- BaGd2Se3 [C2/m]: GGA-PBEsol lattice constant a 7.267 Å, lattice constant b 4.185 Å, lattice constant c 10.60 Å, density 7.096 g/cm³, mean distance to the nearest neighbour 2.952 Å, β of the conventional cell 90.06 °
- L12 Fe3Pt [Pm-3m], -0.5% biaxial strain in the (111) plane: OFR2 volume 13 Å³/atom; vs experimental value: unstrained Fe3Pt (Pm-3m): volume = 14.49 Å³/atom (diffraction)
- Ta2Ir2Zn [P4/mbm]: TM density of states within about 0.2 eV of the Fermi level 0.511 states/eV per atom
- CdHgSeTe [Pmm2], +1% biaxial strain in the (010) plane: r2SCAN meta-GGA longest distance from Hg to its first shell of neighbours 2.823 Å, strain normal to the (010) plane -0.924 %
- CsNa2NbO4 [I-42m]: HSE06 hybrid DFT energy of formation -2.3 eV/atom
- TaZr2C [Cmmm], lattice fixed to that of TaTi2C: r2SCAN meta-GGA calculated band gap 0.0 eV
- Cd2GeSiN4 [I-42m]: GGA-PBEsol calculated band gap 0.5 eV
- Pt2ZnGa2 [P-3m1]: rev-vdW-DF2 density of states within about 0.2 eV of the Fermi level 0.300 states/eV per atom
- CdZn3SSe3 [Cm]: DFT-LDA calculated smallest direct gap 1.065 eV
- CdPb5S2Se4 [P1], lattice fixed to that of CdHg5S2Se4: r2SCAN meta-GGA mean distance to the nearest neighbour 2.730 Å, mean distance from the Pb site to its 4 nearest neighbours 2.911 Å
- C12H4P2Se2 [P-1]: SCAN0 calculated smallest direct gap 2.005 eV
- Ru2B3 [P6_3/mmc], P = 10 GPa: DFT-LDA density of states within about 0.2 eV of the Fermi level 0.196 states/eV per atom
- Fe2MnNi [Fm-3m], lattice fixed to that of Fe2MnPt: GGA-PBEsol density of states within about 0.2 eV of the Fermi level 1.385 states/eV per atom, mean Fermi velocity 1.550 10⁵ m/s, spin polarisation near the Fermi level -17.91 %, largest spin moment on one atom 2.741 μB
- La6Co2Mn [P-31m]: GGA-PBEsol shear modulus (Hill average) 9.82 GPa, Young's modulus (Hill average) 26.24 GPa, elastic constant C11 50.30 GPa, elastic constant C12 18.17 GPa, elastic constant C13 16.96 GPa, elastic constant C33 37.73 GPa
- SmNiRuGe2 [I-4m2], at 3 GPa: HSE06 hybrid DFT density of states within about 0.2 eV of the Fermi level 0.384 states/eV per atom, spin polarisation near the Fermi level 36.74 %, largest spin moment on one atom 5.785 μB
- SiGe5N8 [Pm], [001], [010] shear strain component = +1.8%: HSE06 hybrid DFT mean electron mass 0.30 m_e
- CsTmS2 [R-3m], (0001) in-plane biaxial strain of -1%: r2SCAN meta-GGA largest spin moment on one atom 1.848 μB
- Co2WSi3 [P-4m2], (001) in-plane biaxial strain of +1.6%: SOGGA calculated smallest direct gap 0.477 eV
- Zn3N2 [Fmmm]: PET-MAD-S 1.6 (machine-learned potential) lowest optical phonon at the zone centre (negative if imaginary) 113.4 cm⁻¹
- Na2InGaTe4 [I-42m]: r2SCAN meta-GGA volume 36 Å³/atom
- Fe2Ir4GaAl [P4/mmm]: DFT-LDA net moment 1.0 μB/atom
- KLiWO4 [I-4]: r2SCAN meta-GGA (remark: doubtful) hole mass (harmonic mean over directions) 5.526 m_e
- Mg2HgMnTe4 [P3m1]: SevenNet-0 (machine-learned potential) (remark: not the ground state) bulk modulus 36 GPa
- Co2Si [P6_3/mmc]: SevenNet-0 (machine-learned potential) energy of formation -0.4 eV/atom; vs experimental value: Co2Si (Pnma): formation enthalpy = -28 kcal/mol (298 K)